{"formula": "OH* → H* + O* dissociation on Si-terminated RhSi(011) (MnP type, axes b < a < c)", "xc": "rev-vdW-DF2", "dTS(O-H), breaking bond [Å]": 1.62, "ν_imag of the transition state (magnitude, slab frozen) [cm⁻¹]": 694, "net charge on the adsorbate at the saddle point (Bader partitioning) [e]": -1.18, "zero-point vibrational energy correction to the forward reaction barrier [eV]": -0.16}
{"formula": "molybdenum monocarbide", "sg": "No. 187", "case": "Ru substituting for C", "xc": "RPBE on r2SCAN geometries", "remark": "not checked against measurements; may not be converged with the cell's size", "dissolution energy of Ru with bulk Ru and diamond as reference states [eV]": 6.67}
{"formula": "amorphous SiO2 with a surface OH density of 4.1 nm⁻²", "case": "C atom (in a molecule with no bond to the surface; bonded to 3 H and C) of intact adsorbed SiMe3(OEt), surface concentration Γ = 0.69 nm⁻²", "xc": "PBEsol ΔSCF on r2SCAN+rVV10 geometries", "remark": "its lab check passed, but had no case like this; one small patch, and a learned potential made the glass; the surface is metastable, as it has a lower form", "C 1s binding energy (referenced to the vacuum level of the adsorbate-free surface, calibrated to one measured line) [eV]": 290.26}
{"formula": "hydroxyl-covered monoclinic HfO2(-111) with OH densities of 2.3 nm⁻² (terminal) and 2.3 nm⁻² (bridging)", "case": "N atom (bonded to H, N and C; donating an H bond to O) of intact adsorbed benzotriazole, surface concentration Γ = 0.76 nm⁻²", "xc": "HSE06 ΔSCF on r2SCAN+rVV10 geometries", "remark": "not checked against measurements", "core-level N 1s binding-energy shift (relative to N bonded to H, C and N in gaseous benzotriazole) [eV]": -1.03}
{"formula": "LaNi2Sn2", "sg": "No. 129", "case": "geometry optimized at the r²SCAN level", "xc": "r2SCAN + spin-orbit coupling", "vF (Fermi-surface average) [×10⁵ m/s]": 4.98}
{"formula": "cleavage of hydrogen from surface-bound CH3CH2CH2CH2, with CH3CH2CH2CH and H both staying adsorbed, on Al3Ti(110) terminated by aluminum", "xc": "RPBE//rev-vdW-DF2", "reaction barrier measured from the adsorbed reactant [eV]": 1.31}
{"formula": "B-substituted wurtzite Al0.75Sc0.25N (8.33% cation-site substitution)", "case": "(0001) film, biaxial strain ε = +1%, one quasi-random cation arrangement in an Al32Sc12B4N48 cell", "xc": "PBEsol", "remark": "not checked against measurements", "a-axis lattice constant [Å]": 3.243, "c-axis lattice parameter [Å]": 4.894}
{"formula": "gas-phase reaction Fe(CO)4(CNMe) → Fe(CO)3(CNMe) + CO", "case": "CNMe: methyl isocyanide", "xc": "a collision-limit estimate on CCSD(T)//PBE0-D3(BJ)", "remark": "not checked against measurements; a ground state's spin is unsure; a large T1 diagnostic", "log10(k∞,max/s⁻¹) at 200 °C": 0.5, "log10(k∞,max/s⁻¹) at 300 °C": 3.9, "log10(k∞,max/s⁻¹) at 400 °C": 6.3}
{"formula": "HCN adsorbed on Si-terminated C49-TiSi2(021) (axes a < c < b)", "xc": "detailed balance with unit sticking on r2SCAN+rVV10//rev-vdW-DF2", "remark": "the same calculation in rev-vdW-DF2 missed its lab check on binding energies", "log10 k_des(200 °C) in s⁻¹": -3.7, "log10 k_des(300 °C) in s⁻¹": -0.1, "log10 k_des(400 °C) in s⁻¹": 2.5}
{"formula": "anatase TiO2 with 2 Sc for Ti and 1 Mo for Ti in 16 formula units", "case": "lowest arrangement found, stress-free, space group P-4m2", "xc": "r2SCAN+rVV10", "remark": "not checked against measurements", "O weight at the valence band maximum (VBM)": 0.97, "Ti character of the CBM": 0.84, "Mo character of the CBM": 0.09, "O character of the CBM": 0.05}
{"formula": "yttrium- and cerium-doped Pca2_1 HfO2 with the two dopants on 12.5% and 6.25% of the cation sites respectively and 3.12% of the O sites vacant for charge compensation", "case": "no applied stress, one quasirandom Hf26Y4Ce2O62 supercell, single-domain homogeneous reversal, Pbcm-mediated, O crossing from one side of the cation planes to the other", "xc": "r2SCAN", "remark": "the same calculation in r2SCAN+rVV10 missed its lab check; the polar phase is strongly distorted; real films switch at far lower fields", "intrinsic coercive field for forward switching, from the steepest slope of the energy path [MV/cm]": 26.4, "intrinsic switching field from the maximum slope of the energy path, backward [MV/cm]": 25.0}
{"formula": "CH3CH2C(O)CHCHCHC* + O* → CH3CH2C(O)CHCCHC* + OH* step on the (0001) surface of Ru", "xc": "RPBE//rev-vdW-DF2", "remark": "not checked against measurements", "reaction energy relative to isolated adsorbed species, without coadsorbate interactions [eV]": 0.49}
{"formula": "OH-terminated amorphous Al2O3 (7.2 OH nm⁻²)", "case": "Mo(CO)6 adsorbed on a full inhibitor layer of 2,2,6,6-tetramethyl-3,5-heptanedione (enol) (bound by Hthd + OH* → C11H19O2* + H2O; 1.8 per nm²), less one molecule per cell,, 1.11 nm² supercell, gas pressure 10 Pa", "xc": "transition-state theory on r2SCAN+rVV10", "remark": "not checked against measurements; one patch of a glass that a learned potential made; the slab has a lower form; with estimated vibrations", "log₁₀ of the equilibrium fractional surface coverage of the undissociated molecule at 250 °C, reactions excluded": -6.1}
{"formula": "In-Ga-Zn oxide (amorphous, 1:3:2 metal atomic ratio)", "case": "Zn atom (bonded to 4 O; 3.44 Å from the defect) at interstitial H (charge -1; as H on metal; nearest metals Ga at 1.5 Å, Zn at 2.5 Å, In at 2.5 Å, Ga at 3.0 Å and Zn at 3.4 Å)", "xc": "LAK on r2SCAN geometries", "remark": "such values missed their lab check; a learned potential made the glass; usually not the lowest form at this charge", "⁶⁷Zn C_Q [MHz]": 22.8}
{"formula": "amorphous In-Ga oxide (In:Ga = 3:1)", "case": "O atom (neighbours In at 2.00 Å (which has 5 O), In at 2.03 Å (5 O), In at 2.24 Å (6 O), In at 2.62 Å (6 O); 2.72 Å from the defect) at an O vacancy holding one H (charge +1; as H on metal; the missing O was bonded to 3 In; nearest metals In at 2.0 Å, In at 2.1 Å, In at 2.2 Å, In at 3.7 Å and In at 3.7 Å)", "xc": "r2SCAN", "remark": "not checked against measurements; a learned potential made the glass; without the cell's charged background, about 0.2 eV higher per unit of positive charge; with the core hole its sign may differ", "initial-state O 1s core-level binding energy shift relative to the O average in the defect-free film [eV]": -0.13, "initial-state contribution to the O 1s binding energy shift, referenced to the same atom with no defect present [eV]": 0.40}
{"formula": "Ni13Ga9", "sg": "C2/m", "case": "r2SCAN structure, axes b < c < a", "xc": "r2SCAN + Boltzmann transport with a constant relaxation time", "remark": "this method missed its lab check on Hall coefficients for a constant mean free path", "directionally averaged low-field Hall coefficient R0 at T = 295 K [×10⁻¹⁰ m³/C]": -0.003}
{"formula": "lone Al ad-atom directly on RuAl(110), with no layer in between", "xc": "r2SCAN+rVV10", "remark": "this method missed its lab check on barriers; the program warned about an electronic state; the slab's magnetism may be an artefact", "lowest-barrier direction's hop activation energy [eV]": 0.852, "surface migration energy by the hopping mechanism, second easiest direction [eV]": 1.048}
{"formula": "dissociative attachment of a free electron to BH(NH2)2 (gas phase, products B(NH2)2⁻ and H)", "xc": "r2SCAN-D4//ωB97X-D3(BJ)", "remark": "not checked against measurements", "0 K thermochemical limit for the reaction [eV]": 4.46}
{"formula": "Si(100)-(2×1), with one H on each dimer atom, then modified (added HF: 0.8 per nm²)", "case": "recoil ejection of F from the surface, kick along the outward normal to the F atom, which has 1 F-Si bond to the surface and is outermost, 1.18 nm² cell at 0 K", "xc": "r2SCAN molecular dynamics", "remark": "this method missed its lab check on differences between elements' cohesive energies; from the kinematics of one elastic head-on hit from behind, so not a sputtering threshold", "E_min for He ions to deliver the threshold recoil [eV]": 12.5, "E_min for Ne ions to deliver the threshold recoil [eV]": 7.22, "E_min for Ar ions to deliver the threshold recoil [eV]": 8.25, "E_min for Kr ions to deliver the threshold recoil [eV]": 12.0, "E_min for Xe ions to deliver the threshold recoil [eV]": 16.3, "minimum electron kinetic energy needed to reach the recoil threshold [keV]": 59.0}
{"formula": "amorphous In-Ga-Zn oxide (In:Ga:Zn = 3:1:1)", "case": "O atom (neighbours Ga at 1.98 Å (which has 5 O), Zn at 1.99 Å (4 O), In at 2.08 Å (5 O), In at 2.20 Å (6 O)), defect-free, quenched sample 1", "xc": "r2SCAN ΔSCF", "remark": "not checked against measurements; a learned potential made the glass", "O 1s binding energy relative to the average for oxygen in the defect-free film [eV]": -0.13}
{"formula": "reaction Rh(hfac)* + O* → Rh* + CF3C(O)2CHC(CF3)O* on Rh(111)", "case": "hfac: hexafluoroacetylacetonate", "xc": "harmonic transition-state theory on optB88-vdW//rev-vdW-DF2", "remark": "the same calculation in rev-vdW-DF2 missed its lab check on barriers; the saddle is only one stage's, and another may be higher; DFT didn't follow the whole path", "log10 of the site-normalized forward rate constant in s⁻¹ at unit coverages, 200 °C": -3.0, "log10 of the site-normalized forward rate constant in s⁻¹ at unit coverages, 300 °C": -0.2, "log10 of the site-normalized forward rate constant in s⁻¹ at unit coverages, 400 °C": 1.7, "base-10 logarithm of the per-site reverse rate constant in s⁻¹ at 300 °C and unit coverages": 8.8}
{"formula": "clean NiSi(010) slab (Miller indices referred to the Pnma cell with b shortest)", "case": "C atom (bonded to H, N and C) of intact adsorbed pyridine, surface concentration Γ = 0.89 nm⁻²", "xc": "PBEsol ΔSCF on r2SCAN+rVV10 geometries", "remark": "its lab check passed, but had no case like this; the thin slab distorts; the surface is metastable, as it has a lower form", "C 1s BE (vs. EF, one-point calibration to experiment) [eV]": 285.07}
{"formula": "interstitial H in amorphous In-Ga-Zn oxide (In:Ga:Zn = 2:3:1)", "case": "charge -1, as a hydroxyl whose O is bonded to In at 2.29 Å, In at 2.38 Å, In at 2.41 Å, with the next O 1.84 Å from H", "xc": "r2SCAN", "remark": "a learned potential made the glass; this method's wavenumbers just missed their lab check", "O-H stretching mode frequency (harmonic) [cm⁻¹]": 3349, "O-H bond length [Å]": 0.983, "net atomic charge of H from Bader analysis [e]": 0.58}
{"formula": "amorphous In-Ga-Zn oxide (In:Ga:Zn = 5:1:6)", "case": "Zn atom (bonded to 4 O; 2.52 Å from the defect) at interstitial H (charge +1; as a hydroxyl; nearest metals Zn at 2.2 Å, Zn at 2.5 Å, In at 2.6 Å, In at 2.7 Å and Ga at 2.9 Å)", "xc": "HSE06 on r2SCAN geometries", "remark": "such values missed their lab check; a learned potential made the glass", "⁶⁷Zn C_Q [MHz]": 29.5}
{"formula": "SiO2 on Si0.75Ge0.25(001) biaxially strained to the Si lattice constant", "case": "Si atom (bonded to 4 O at 1.60 to 1.63 Å; 1.1 Å into the amorphous SiO2 from the interface) in a stack", "xc": "r2SCAN ΔSCF on HSE06 geometries", "remark": "atoms' shifts narrowly missed their lab check; one small model of the interface; the alloy is an ordered stand-in; the frozen core made Si's shifts 12% too large in test molecules; includes this model's interface dipole", "ΔEB(Si 2p) referenced to the average line position inside the Si0.75Ge0.25 [eV]": 3.73}
{"formula": "single gas-phase pair of neutral F and Sn atoms", "case": "head-on impact, CM-frame energies, lowest electronic state obtained", "xc": "scalar-relativistic CCSD(T)", "remark": "not checked against measurements", "distance of closest approach at 1000 eV [Å]": 0.4833, "distance of closest approach at 3000 eV [Å]": 0.3151}
{"formula": "W/Ir(100) (single adatom)", "xc": "PBEsol", "remark": "the same calculation in r2SCAN+rVV10 missed its lab check on barriers", "lowest-barrier direction's hop activation energy [eV]": 1.690, "activation energy for adatom exchange with a surface atom [eV]": 1.100}
{"formula": "180° ferroelectric domain wall parallel to (100) in the polar orthorhombic (Pca2_1) phase of Hf0.75Ce0.25O2", "case": "with the tetragonal pattern kept and the polar layers shifted by half a cell, cations ordered with one Ce in each 12-atom cell", "xc": "HSE06 on r2SCAN+rVV10 geometries", "remark": "not checked against measurements", "theoretical band gap (of a single domain, on the supercell's k-mesh) [eV]": 3.81, "theoretical band gap (with the walls, on the supercell's k-mesh) [eV]": 3.77, "VBM shift relative to a single domain [eV]": -0.01, "ΔE_CBM (vs. single domain) [eV]": -0.06}
{"formula": "180° ferroelectric domain wall parallel to (010) in the polar orthorhombic (Pca2_1) phase of Hf0.964Si0.036O2", "case": "wall type with switched tetragonal distortion and zero relative shift of the polar layers, equivalent locally to Pbca, one random distribution of the cations, 168 sites in the model", "xc": "r2SCAN on r2SCAN+rVV10 geometries", "remark": "not checked against measurements; a lower form on the path isn't counted", "wall energy [mJ/m²]": -1}
{"formula": "superlattice built from repeated rutile TiO2/HfO2 (110) bilayers", "case": "P-1, 2:2 cation planes per period, zero-stress geometry, ideal rutile frame with a ≤ b, monodomain, fixed strain, 0 K", "xc": "LDA", "remark": "the same calculation in r2SCAN+rVV10 missed its lab check; undoped rutile TiO2 comes out much too soft", "average total (electronic + ionic) dielectric constant": 50.3, "ε⊥(ω = 0) normal to the layers": 43.5, "static κ along the a axis": 34.6, "static κ along the b axis": 36.2, "static permittivity parallel to the c axis": 80.1}
{"formula": "beta-diniobium nitride", "xc": "rev-vdW-DF2", "remark": "not checked against measurements", "ΔHf [eV per atom]": -1.03, "experiment": "formation enthalpy -255.6 kJ/mol (298.15 K, combustion bomb calorimetry)"}
{"formula": "In-Ga-Zn oxide (amorphous, 2:1:1 metal atomic ratio)", "case": "In atom (bonded to 6 O at 2.07 to 2.63 Å), pristine, quenched model 5", "xc": "HSE06 on r2SCAN geometries", "remark": "such values missed their lab check, which had only other elements; a learned potential made the glass", "¹¹⁵In quadrupolar coupling constant C_Q [MHz]": -236}